DFT results

## RbCdIrCl6 [P312]
PBEsol results
Voigt–Reuss–Hill shear modulus: 7.43 GPa
polycrystalline Young's modulus (Hill): 19.64 GPa
stiffness matrix element C11: 38.51 GPa
stiffness matrix element C12: 20.03 GPa
stiffness matrix element C13: 11.45 GPa
stiffness matrix element C33: 18.47 GPa

## Hf2Ge [I4/mcm], -2% biaxial strain in the (001) plane
HISS results
V/N: 18.7 Å3/atom

## SnGe13 [I-4m2]
PBEsol results
formation enthalpy: 0.02 eV/atom

## Ga5Al3N7As [P3m1]
HISS+SOC results
calculated VBM–CBM gap: 0.00 eV

## zinc-blende GaN [F-43m], -1.6% biaxial strain in the (001) plane
PBEsol results
V/N: 11.2 Å3/atom
observed: unstrained GaN (P63mc): volume = 11.52 Å³/atom (diffraction)

## Ag2SnF6 [P-31m], in the unit cell of Na2SnF6
r²SCAN results
ε(0): 8.0

## N2S3O2 [C2/c], at 2 GPa
r2SCAN+D3(BJ)-ATM results
V/N: 15.2 Å3/atom

## HfSi3O8 [C2/m]
B3LYP results
calculated direct band gap: 5.646 eV

## stannite Cu2MnSnS4 [I-42m], +1% biaxial strain in the (110) plane
r²SCAN results
lattice parameter a: 5.490 Å
c-axis length: 10.91 Å
density: 4.332 g/cm³
mean nearest-neighbor separation: 2.343 Å
smallest first-neighbour distance of copper: 2.312 Å
longest Cu–neighbour distance in the first coordination sphere: 2.316 Å
observed: unstrained Cu2MnSnS4 (I-42m): a = 5.518, c = 10.807 Å (polycrystal); unstrained Cu2MnSnS4 (tetragonal, I-42m): density = 4.32 g/cm³ (X-ray density)

## BiSbO4 (bismuth antimonate) [I4_1/a], in the unit cell of BiVO4
PBEsol results
calculated direct band gap: 2.332 eV

## YZrSb [I4/mmm]
HSE06 results
density of states N(E) averaged over approximately EF ± 0.4 eV: 0.781 states/eV per atom

## ordered AgIn0.5Ga0.5Se0.5Te1.5 [P1], at 2 GPa
PBEsol results
lowest zone-centre optic mode frequency (negative when imaginary): 20.42 1/cm